Computed values

Formula, Symmetry, System, Theory, Remark, Calculated band gap [eV], experiment
CGe2Si5, I-42m, -, WC, doubtful: the gap is so narrow that the bands may be crossed or inverted, 0.09, -
Ca3CdO4, Pm-3m, -, DFT-LDA, -, 1.08, -
SrMg2AsSb, P3m1, on the lattice of CaMg2AsSb, evGW0@r²SCAN, -, 1.83, -
Se (elemental selenium), C2/m, at 2 GPa, LC-ωPBE, -, 4.04, "Se (trigonal) at ambient pressure: band gap = 1.8 eV (300 K, direct)"
Cs2ZrCl6 (caesium zirconium chloride), P-3m1, +1.5% uniaxial strain along [1-100], hybrid DFT (HSE06), -, 5.03, "Cs2ZrCl6 (Fm-3m): optical gap = 4.77 eV (nanostructure, UV-visible absorption onset)"
CaCuTeF, P4/nmm, -0.75% biaxial strain in the (001) plane, DFT (r2SCAN), -, 2.15, -
NiPtTe10, C2/m, -, PBEsol+DMFT, -, 0.00, -
Tl3VS4 (thallium vanadium sulfide), I-43m, -, DFT (PBEsol), -, 1.86, optical gap = 1.8 eV (optical transmittance edge)
PbSnSSe, R3m, -1% biaxial strain in the (0001) plane, TASK, -, 0.47, -
BeZnHg4Se4Te2, Cm, at 4 GPa, optB88-vdW, -, 0.00, -
CrSi2 (chromium disilicide), Fddd, +2% biaxial strain in the (001) plane, hybrid DFT (HSE06), -, 0.76, "unstrained CrSi2 (C40 hexagonal, P6222): band gap = 0.35 eV (indirect)"
Si3C, R3m, at 2.5 GPa, DFT (r2SCAN), -, 0.00, -
LaLu4AgS8, R3m, -, DFT (r2SCAN), -, 2.31, -
Li2SnGeSeS3, Cm, -, hybrid DFT (HSE06), -, 2.44, -
Sc2SiSe, P4/mmm, -, hybrid DFT (HSE06), -, 0.00, -
LaAgPdAu, Pmmm, -, hybrid DFT (HSE06), -, 0.00, -
CuRh2Pt, I4/mmm, on the lattice of IrRh2Pt, hybrid DFT (HSE06), -, 0.00, -
ZrIr2Pd, P4/mmm, -, DFT (r2SCAN), -, 0.00, -
LiScPb2O6, R3, -, M06-SX, -, 2.62, -
In5N4P, R3m, "-2.25% uniaxial strain along [0001], other dimensions held", rev-vdW-DF2, -, 0.00, -
B2PSb, R3m, +2% uniaxial strain along [11-20], M06-SX, -, 0.68, -
HfSn2Se5Te, Cm, on the lattice of HfPt2Se5Te, r²SCAN+rVV10, doubtful: the gap is so narrow that the bands may be crossed or inverted, 0.05, -
ZrCo2P2, P-3m1, +3% uniaxial strain along [11-20], DFT (r2SCAN), -, 0.00, -
Lu2O3, Pnma, on the lattice of Y2O3, DFT (PBEsol), -, 2.89, "unstrained Lu2O3 (cubic, Ia-3): band gap = 5.8 eV"
α-plumbous oxide, -, -1.5% uniaxial strain along [001], DFT-LDA, -, 1.12, "unstrained PbO (α, P4/nmm): band gap = 1.96 eV (direct)"
TaAl2W6Ti3, Imm2, -, vdW-DF, -, 0.00, -
NiAu2Sn2, P-6m2, -, PBEsol+SOC, -, 0.00, -
cubic K2SiH6, Fm-3m, -, TASK, -, 4.40, -
MoNiSi, Imma, on the lattice of MoNiGa, hybrid DFT (HSE06), -, 0.00, -
MgAl2O4 spinel, Fd-3m, -1% biaxial strain in the (110) plane, DSH, -, 9.12, -
SiGe3Cl8, Pm, -, DSH, -, 3.73, -
4H-gallium monoselenide, -, -2% uniaxial strain along [1-100], GAM, -, 1.29, "GaSe (P63mc): band gap = 3.5 eV (film, 1 layer, 77 K, scanning tunnelling spectroscopy)"